| crystal | symmetry | system | method | atomic volume [A^3/atom] | observed |
|---|---|---|---|---|---|
| HgMg₂Se₂S | Cmc2₁, no. 36 | - | PET-OMAD-S (machine-learned potential) | 25.7 | - |
| cubic In₂O₃ | - | - | DFT (PBEsol) | 13.2 | volume = 12.94 Å³/atom (diffraction) |
| Zr₂HfSe₆ | C2/m, no. 12 | +2.4% uniaxial strain along [100] | PBE+D3(BJ) | 24.7 | - |
| Zr₂CN | P4/mmm, no. 123 | - | SevenNet-l3i5 (machine-learned potential) | 12.8 | - |
| TaWCSi | R3m | - | DFT (PBE) | 13.7 | - |
| Ba3HfTi2O9 | Cmm2 | - | MACE-MPA-0 (machine-learned potential) | 13.9 | - |
| Sc₂AsPO₈ | I4̄m2, no. 119 | - | DFT (PBE) | 11.5 | - |
| SnGe | R-3m | +1.5% uniaxial strain along [11-20] | DFT (PBE) | 30.1 | - |